First-principles data

When NiHgF3 (Pm-3m) is calculated with PBE+U, the compression modulus is 83 GPa.
When a sheet of SnS2 (+4% uniaxial strain along a shortest lattice vector) is calculated with PBEsol0, the electron affinity is 5.0 eV.
We ran GW (G₀W₀@PBE) on cubic perovskite KMgF3 (Pm-3m) (+3.6% biaxial strain in the (001) plane, other dimensions held) and found that its theoretical E<sub>gap</sub> is 10.6 eV.
We ran vdW-DF on GeBi<sub>4</sub>Te<sub>7</sub> (P-3m1, #164) and found that its theoretical smallest direct gap is 0.621 eV. When GeBi4Te7 (P-3m1) is measured, the band gap is 0.17 eV (layered, alternating Bi2Te3 quintuple and GeBi2Te4 septuple layers, PbBi4Te7 type, single crystal, 23 K, ARPES).
When Hf<sub>2</sub>Ti<sub>3</sub>N<sub>5</sub> (R-3m, #166) (+1% uniaxial strain along [11-20], other dimensions held) is calculated with MACE-MPA-0 (machine-learned potential), the total energy per atom referenced to zero strain is 1.431 meV/atom and the uniaxial stress (tension positive) is 4.338 GPa.
We ran DFT-PBE on KSbS<sub>2</sub> (R-3m, #166) and found that its lowest zone-center optical phonon frequency (negative if imaginary) is 36.81 cm⁻¹, its mean clamped-ion dielectric constant is 8.331 and its directionally averaged long-wavelength refractive index is 2.886.
When CaAl<sub>2</sub>HfO<sub>6</sub> (P4/mmm, #123) (at 6 GPa) is calculated with mBJ, the harmonic average of the effective mass of holes over crystal directions is 0.991 m_0.
We ran WC on a sheet of TlI and found that its m<sub>e</sub>* is 0.28 m_0.